cubic ZnMg3O4 [Pm-3m] was studied in PBE+D3, where its average volume per atom equals 9.5 Å³/atom.
MgZnCl4 [P2/m] (on the lattice of MgCdCl4) was studied in PBE+D3(BJ) (remark: without LO-TO splitting), where its highest-frequency Γ mode without LO–TO splitting equals 302 cm⁻¹.
Within PET-OMat-S (machine-learned potential), orthorhombic TaNb3O8 [C222] ((100) in-plane biaxial strain of +1%) is found to have an E_strain of 1.539 meV per atom and a ⟨σ_∥⟩ (tension positive) of 1.895 GPa.
α2-AlTi3 was studied in DFT (r2SCAN), where its average volume per atom equals 16.6 Å³/atom. Experiment gives it a volume of 16.72 Å³/atom (300 K, diffraction).
cubic W3Mo [Fm-3m] (+2% (001) biaxial strain, out-of-plane dimension fixed) was studied in DFT (PBEsol) (remark: doubtful: the k-mesh, or the interpolation on it, may be too coarse), where its electronic DOS in a window of about ±0.2 eV centered on the Fermi energy equals 0.527 states/eV per atom and its Fermi-surface average of v_F equals 5.210 10⁵ m/s.
trigonal MoTi2N3 [P-3m1] (pressurized to 20 GPa) was studied in optB86b-vdW, where its electronic DOS in a window of about ±0.2 eV centered on the Fermi energy equals 0.470 states/eV per atom.
orthorhombic Cr3TiN2 [Imm2] was studied in DFT (PBEsol), where its E_form equals -0.71 eV per atom.
orthorhombic Pt3Ag3Si2 [Pmmm] was studied in DFT (LDA), where its average volume per atom equals 14.8 Å³/atom.